Simulation summary

Crystal, Symmetry, System, Functional, Remark, Result, measured
RbVCl3, #194, -, DFT (LDA), not the ground state, max. atomic spin moment ms 2.015 μ_B, "ordered moment 2.31 μB (for V, extrapolated to 0 K, by neutron scattering)"
MnNiPdO6, #149, -, HISS, -, max. atomic spin moment ms 2.830 μ_B, -
Cu2NiSnO4, P2/m, -, PBEsol+SOC, -, max. atomic spin moment ms 1.503 μ_B; largest orbital moment magnitude on any atom 0.130 μ_B, -
Mg2VO4, #12, -, PBEsol+SOC, -, max. atomic spin moment ms 0.982 μ_B; largest orbital moment magnitude on any atom 0.047 μ_B, -
VGe2I6, #12, -, hybrid DFT (HSE06), -, max. atomic spin moment ms 2.813 μ_B, -
MgMn2O3, #12, -, hybrid DFT (HSE06), -, max. atomic spin moment ms 4.392 μ_B, -
CrGaNbVO8, #8, -, PBEsol+U, -, max. atomic spin moment ms 2.973 μ_B, -
CoHgC4N4Se3S, P1, on the lattice of CdHgC4N4Se3S, r²SCANh, -, max. atomic spin moment ms 2.573 μ_B, -
GdHBr2, P63/mmc, -, LDA (VWN), -, max. atomic spin moment ms 6.953 μ_B, -
RbFeSe2, #15, +1.6% biaxial strain in the (010) plane, DFT (LDA), -, max. atomic spin moment ms 2.935 μ_B, "unstrained RbFeSe2 (C2/c): ordered moment 2.66 μB (for Fe, moment perpendicular to chain)"
GdCuOSe, #129, +1.5% uniaxial strain along [100], AM05+U, -, max. atomic spin moment ms 6.865 μ_B, -
MnAlPb, #62, -, DFT (r2SCAN), -, max. atomic spin moment ms 3.766 μ_B, -
CaVZnF6, #149, +2.4% biaxial strain in the (0001) plane, CAM-B3LYP, -, max. atomic spin moment ms 2.462 μ_B; total energy per atom referenced to zero strain 4.954 meV atom⁻¹; direction-averaged in-plane stress σip (positive for tension) 2.501 GPa, -
ZrVBr6, #162, at 4.5 GPa, PBEsol+SOC, -, max. atomic spin moment ms 2.292 μ_B; largest orbital moment magnitude on any atom 0.002 μ_B, -
CdMn2ZrO6, #146, -, OFR2, -, max. atomic spin moment ms 4.349 μ_B, -
MoN2F4, #2, "+1.6% uniaxial strain along [100], other dimensions held", hybrid DFT (HSE06), -, max. atomic spin moment ms 1.215 μ_B, -
Cu2NiSiO4, P2/m, -0.8% uniaxial strain along [001], hybrid DFT (HSE06), -, "max. atomic spin moment ms 1.710 μ_B; total energy per atom referenced to zero strain 0.553 meV atom⁻¹; uniaxial stress (+ tensile, − compressive) -2.179 GPa", -
SrVP2O8, C2/m, -, rVV10, -, max. atomic spin moment ms 0.951 μ_B, -
stannite-type CuMn2InSe4, -, -, PBEsol+U, -, max. atomic spin moment ms 4.496 μ_B, -
MoPt2S6, #12, -, HISS, -, max. atomic spin moment ms 1.600 μ_B, -
Na2AuCoO4, #8, -, OFR2, -, max. atomic spin moment ms 1.560 μ_B, -
CuCrO2, #63, at 4.5 GPa, hybrid DFT (HSE06), -, max. atomic spin moment ms 2.823 μ_B, "CuCrO2 (R-3m): ordered moment 2.8 μB (for Cr, give or take 0.2, the largest moment of an elliptical helix, at 5 K, by neutron diffraction, on a single crystal)"
Sr2MnSO6, #225, -, DFT (r2SCAN), not the ground state, max. atomic spin moment ms 4.303 μ_B, -
orthorhombic CuGeO3, Pmma, +1% biaxial strain in the (001) plane, vdW-DF2, not the ground state, max. atomic spin moment ms 0.000 μ_B, -